GaInO3 (Cm, #8), under uniaxial strain of -0.8% in the [001] direction by r2SCAN meta-GGA => CBM effective mass 0.21 m₀
Ag3AuCu2Sn2 (Amm2, #38), -1.5% (001) biaxial strain by DFT (PBE) (remark: doubtful) => E_strained − E_unstrained 1.707 meV atom⁻¹
GeIrNi3Si3 (Pm, #6), -1.5% (001) biaxial strain by DFT (PBEsol) => V/N 12.7 Å³ per atom
ordered InP0.5Sb0.5 (R3m, #160) by PBE+D3 (remark: doubtful) => near-Fermi-level density of states (DOS, window half-width ≈ 0.2 eV) 0.059 states/eV per atom
BiGeSbTe4 (R-3m, #166) by r2SCAN+rVV10 => harmonic mean of the directional hole effective masses 0.082 m₀
Al2Ga2NP3 (Pm, #6) by PET-OMAD-S (machine-learned potential) => bulk modulus 92 GPa
Fe2MnNi2 (R-3m, #166) by DFT (PBEsol) (remark: doubtful) => ρ_calc 9.143 g/cm3, avg. NN distance r_NN 2.432 angstrom, unit-cell edge length a 2.437 angstrom, cell parameter along the c axis 30.09 angstrom, mean bond length between the Mn site and its 12 nearest neighbours 2.433 angstrom
Mn6AuGaC2 (P4/mmm), +1% biaxial strain in the (100) plane by WC => D(E_F) 0.836 states/eV per atom, spin polarization near E_F -18.53 %, maximum site-projected spin moment 2.904 Bohr magnetons
L12 LaPb3 (Pm-3m, #221) by DFT (PBEsol) => V/N 29.0 Å³ per atom [measured: volume 29.52 Å³/atom (diffraction)]
rock-salt zirconium carbide, +0.8% (110) biaxial strain by r2SCAN meta-GGA => ρ_calc 6.471 g/cm3, avg. NN distance r_NN 2.361 angstrom, shortest C–X distance (X in the first shell) 2.361 angstrom, distance from carbon to the furthest atom in its first coordination sphere 2.375 angstrom, strain perpendicular to the (110) plane -0.394 % [measured: unstrained ZrC (fcc, Fm-3m): density 6.7 g/cm³]
Ge3Si2C3 (P3m1) by DFT (PBE) => formation energy per atom 0.43 eV/atom
ordered Hf0.5Zr0.5Se2 (I-4m2, #119) by HSE06 hybrid DFT (remark: doubtful: the step to a band edge, which was taken from another method's bands, may not hold here) => theoretical direct gap E_g,dir 0.649 eV
CuGeInS4 (I-4, #82), +2.4% (001) biaxial strain by GLLB-SC => theoretical energy gap 2.43 eV
Rh2Cu (I4/mcm) by WC => magnetic moment per atom 0.52 Bohr magnetons per atom
AlB3N4 (Imm2) by PET-OMat-S+D3(BJ) (machine-learned potential) => V/N 10.6 Å³ per atom
AsB4N3 (P-6m2, #187) by HSE06@PBE => theoretical direct gap E_g,dir 0.390 eV
ordered Sn0.5Ge0.5 (Pmma, #51) by r2SCAN meta-GGA (remark: doubtful) => near-Fermi-level density of states (DOS, window half-width ≈ 0.2 eV) 0.060 states/eV per atom
NiPtSi2 (Pmc2_1, #26), under uniaxial strain of +1% in the [010] direction by DFT (PBE) => unit-cell edge length a 3.460 angstrom, lattice parameter b 5.913 angstrom, cell parameter along the c axis 5.399 angstrom, ρ_calc 9.317 g/cm3, avg. NN distance r_NN 2.342 angstrom, shortest Pt–X distance (X in the first shell) 2.399 angstrom
ordered Ta0.5Nb0.5 (Cmmm, #65), constrained to the TaMo lattice by PET-OMat-S (machine-learned potential) => Hill-averaged shear modulus G_H 35.58 GPa, Hill-averaged Young's modulus 101.7 GPa, Poisson's ratio from the Hill-averaged bulk and shear moduli 0.430, longitudinal wave velocity of the polycrystalline aggregate 4.632 km/s, polycrystalline shear wave velocity 1.627 km/s, Θ_D (elastic) 214.4 K [measured: unstrained Ta0.5Nb0.5 (alloy, Im-3m): Debye temperature 239 K (calorimetric, T³ term of normal-state heat capacity)]
H3NaOV (P-1, #2) by r2SCAN meta-GGA (remark: not the ground state) => maximum site-projected spin moment 0.749 Bohr magnetons
Mg3ScAg4 (P4/mmm), P4/mmm order with 50% unlike pairs by DFT (PBE) => V/N 19.0 Å³ per atom
barium antimonate (P-31m, #162), constrained to the SrSb2O6 lattice by DFT (PBE) => static dielectric constant ε_0 9.3
AlZn (Cmmm, #65) by PBE+SOC => theoretical energy gap 0.00 eV
aluminum nitride by PET-OMAD-S+D3(BJ) (machine-learned potential) => elastic constant C44 105.8 GPa, Poisson's ratio from the Hill-averaged bulk and shear moduli 0.254, calculated Vickers hardness (empirical relation) 17.95 GPa, longitudinal wave velocity of the polycrystalline aggregate 10.44 km/s, polycrystalline shear wave velocity 5.991 km/s, Θ_D (elastic) 911.2 K [measured: C44 122.9 GPa (wurtzite), Poisson's ratio 0.25 (hexagonal, ceramic), Knoop hardness 1200 kgf/mm² (ceramic, 100 g load), longitudinal speed of sound 10800 m/s, transverse speed of sound 6333 m/s (wurtzite), Debye temperature 1150 K (wurtzite)]